Computed values

formula, symmetry, case, theory, remark, volume [Å³/atom], lab value
Bi2AsSe, C2/m, -, DFT-r2SCAN, -, 27.6, -
MgHfIrRh, "F4̄3m, no. 216", -, SevenNet-l3i5 (machine-learned potential), -, 16.3, -
B₄CO₄, "I4̄, no. 82", -, DFT-r2SCAN, -, 6.7, -
NaLa2TaSO5, Pc, -, DFT-PBEsol, -, 16.3, -
Sn₃SeS₅, "R3, no. 146", -, rVV10, -, 24.2, -
Sn4GeSe5, I4, -, DFT-PBEsol, -, 25.6, -
In₃GaP₄, "P3m1, no. 156", -, DFT (LDA), -, 23.6, -
BaIr2Pd, R3m, -, r²SCAN+rVV10, -, 22.9, -
KRbIn₂As₂O, "Cm, no. 8", -, r²SCAN+rVV10, -, 26.2, -
MgCd₃Hg₂S₆, "P3m1, no. 156", -, HISS+SOC, -, 24.7, -
ScTiO, "P4/nmm, no. 129", -, DFT-HSE06, -, 13.2, -
Sr2MgAl3, Cm, -, DFT-r2SCAN, -, 26.9, "Sr2MgAl3 (P63/mmc): volume 29.69 Å³/atom (293 K, diffraction)"
Ti₂Cd, "I4/mmm, no. 139", -, DFT-HSE06, -, 18.2, volume 18.36 Å³/atom (diffraction)
Zr₄SnC₂As, "P6̄m2, no. 187", -, AM05, -, 16.8, -
MnFe, "Cmmm, no. 65", -, MEAM (force field), -, 12.1, -
Bi₂AsSe₂, "C2/m, no. 12", -, SevenNet-l3i5 (machine-learned potential), -, 29.6, -
Ta₄RuCo, "I422, no. 97", -, optB88-vdW, -, 16.4, -
Au3Cu5, Cmmm, at 12 GPa, DFT-r2SCAN, -, 13.0, -
CaHgNi₄, "F4̄3m, no. 216", -, HSEsol, "doubtful: the cells may be in different spin or electronic states, so their differences needn't come from the stated change", 14.0, -
Sr₃Mg₂Cu₂As₄, "P3̄m1, no. 164", -, DFT-r2SCAN, -, 23.4, -
CsNaSe, P-6m2, -, SCAN, -, 35.8, CsNaSe (P4/nmm): volume 33.56 Å³/atom (diffraction)
InGaPAs, "R3m, no. 160", (0001)-plane biaxial strain: -1.5%, DFT-PBEsol, -, 23.5, -
Cu2SnBr6, R-3, at 2 GPa, PET-MAD-S 1.6+D3(BJ) (machine-learned potential), -, 24.6, -
Pt₅SnSb, "P4/mmm, no. 123", -, vdW-DF3-opt1, -, 17.6, -